Calculated properties

Formula	Symmetry	Functional	Remark	Result	experiment
vacancy-ordered double perovskite rubidium hexabromostannate(IV)	No. 225	LAK	-	atomic volume 34 Å^3/atom	-
L12 PtCu<sub>3</sub>	-	LAK	-	a-axis lattice constant 3.761 Å	a = 3.682 Å (ordered Cu3Au type)
Bi2ZnB2O7	Pba2	DFT-PBE	-	C<sub>33</sub> 160 GPa; C<sub>44</sub> 49.9 GPa; C<sub>66</sub> 44.2 GPa	-
Cs2TeI6	Fm-3m	PBE0	-	a-axis lattice constant 11.970 Å	a = 11.691 Å (single crystal, 293 K, single-crystal X-ray diffraction)
Fe<sub>2</sub>Mo<sub>3</sub>O<sub>8</sub>	No. 186	DFT (r2SCAN)	-	spin magnetic moment of Fe 3.52 μ_B; spin magnetic moment of Mo 0.08 μ_B	ordered moment 4.61 μB (hexagonal polar, for Fe, 1.7 K, neutron powder diffraction)
perovskite KCoF3	Pm-3m	r2SCAN+U, with HSE06's ε∞	-	highest phonon frequency as q → 0 including the nonanalytic term 528 cm⁻¹	-
BaMnF<sub>4</sub> (barium manganese tetrafluoride)	No. 36	LDA, Reuss's bound, as under hydrostatic pressure	-	bulk modulus B 56 GPa	-
SbSeI (antimony selenide iodide)	No. 62	optB86b-vdW	-	atomic volume 32 Å^3/atom	volume 31.15 Å³/atom (diffraction)
orthorhombic silicon(IV) sulfide	No. 72	revTPSS	it relaxed far from the starting structure	a-axis lattice constant 6.931 Å; unit cell dimension b 12.330 Å; c lattice constant 5.558 Å	a = 5.564 Å (structure determination, on the paper's own axes)
TlCuSe2	I-42d	MS2	-	a-axis lattice constant 5.869 Å; c lattice constant 11.798 Å	a = 5.844, c = 11.65 Å (chalcopyrite, L.T., 298 K)
SiB<sub>6</sub> (silicon hexaboride)	No. 221	HSE06+D3	D3 may have made this false	theoretical minimum vertical gap between the valence and conduction bands 1.02 eV	SiB6 (Pnnm): band gap 0.5 eV (approximate)
Ba<sub>2</sub>Cu<sub>3</sub>O<sub>4</sub>Cl<sub>2</sub>	No. 139	r2SCAN+U	-	atomic volume 19 Å^3/atom	volume 19.10 Å³/atom (diffraction)